{"formula": "Zr3FeSi3", "sg": "C2/m", "xc": "r2SCAN", "elongation of the Wulff shape": 1.05, "flatness of the equilibrium crystal shape": 1.01, "fraction of the Wulff shape covered by the predominant {hkl} family [%]": 14.8, "Wulff-shape surface energy Σγ_hkl A_hkl/ΣA_hkl [J m-2]": 1.97, "5 nm particle formation energy [eV/atom]": -0.595, "sphericity of the Wulff shape": 0.95}
{"formula": "Au6InAl2 (103) surface", "sg": "I4/mmm", "xc": "r²SCAN+rVV10", "specific surface energy [J m-2]": 1.14}
{"formula": "GdCo2Ni2B", "sg": "Cmmm", "xc": "r2SCAN", "max. atomic moment [Bohr magnetons]": 7.18, "saturation magnetization [T]": 0.73, "magnitude of the spin polarisation P at the Fermi energy [%]": 46, "energy change from FM to the most stable non-FM ordering [meV per magnetic atom]": -43}
{"formula": "BaZn2As2", "sg": "P-3m1", "case": "neutral Zn vacancy", "xc": "r2SCAN", "change in total cell magnetization due to one vacancy [Bohr magnetons]": 0.00}
{"formula": "GaAl3O6", "sg": "P-1", "case": "start: r²SCAN", "xc": "G0W0@r²SCAN", "minimum direct band gap E_g (G0W0 on r2SCAN) [eV]": 7.24, "energy difference between the lowest direct and fundamental quasiparticle gaps (G₀W₀, r²SCAN starting point) [eV]": 0.19, "measured": "GaAl3O6 (alloy, R-3c): band gap = 7.88 eV (film, XPS energy-loss onset)"}
{"formula": "Co2Si", "sg": "Amm2", "xc": "r2SCAN", "elastic shear modulus [GPa]": 99, "E [GPa]": 258, "measured": "Co2Si (Pnma): Young's modulus = 150 GPa"}
{"formula": "Mn3SnC", "sg": "Pm-3m", "xc": "r2SCAN", "incompressibility [GPa]": 95}
{"formula": "CuMgP2O7", "sg": "P-1", "case": "(101) surface", "xc": "r²SCAN+U+rVV10", "specific surface energy [J m-2]": 1.00}
{"formula": "MnSc2S4", "sg": "Fd-3m", "xc": "r2SCAN", "calculated band gap E_g [eV]": 1.59}
{"formula": "Ag2HgGeTe3S", "sg": "Cm", "case": "Pt on Ag's site", "xc": "the study of a defect (r²SCAN+rVV10, against HSE06's band edges)", "ΔE_f of the defect at midgap under optimal growth conditions for its formation [eV]": 1.94}
{"formula": "BaHfN2", "sg": "P4/nmm", "case": "gap: HSE06, wavelength: 589, thickness: 500", "xc": "r²SCAN+rVV10", "calculated Kane energy parameter of the lowest vertical band-to-band transition [eV]": 2.20}
{"formula": "CdGa4Sb4S (11-20) surface", "sg": "R3m", "xc": "r²SCAN+rVV10", "ionization potential (IP) [eV]": 4.95}